Ni3MoO6 in C2/m by r²SCAN+U -> atomic volume 11.1 Å³/atom
tetragonal BiIn₂Te₄ in I4/m by r²SCAN+rVV10 -> density 6.30 g/cm³, ΔE vs. competing phases 78 meV atom⁻¹, cohesive energy 2.85 eV atom⁻¹
tetragonal Mg₂Zr in I4/mmm by r²SCAN -> density 3.48 g/cm³, N(E_F) 0.354 per eV per atom
VCu in Cmme by r²SCAN -> ΔE_f 0.02 eV atom⁻¹
triclinic CuSe₄S₂Br₂ in P1̄ by r²SCAN+rVV10 -> maximum local magnetic moment 0.40 μ_B, saturation magnetic polarisation J_s 0.00 T, energy of the lowest non-ferromagnetic order relative to the ferromagnetic state -6 meV per magnetic atom
Pt3InAs5 in Iba2 by r²SCAN+rVV10 -> atomic volume 18.5 Å³/atom
CaIr2O5 in P42/mnm by r²SCAN -> ΔE_f -1.46 eV atom⁻¹
rhombohedral MnAs in R3̄m by r²SCAN -> atomic volume 17.7 Å³/atom [measured: MnAs (Pnma): volume = 16.73 Å³/atom (diffraction)]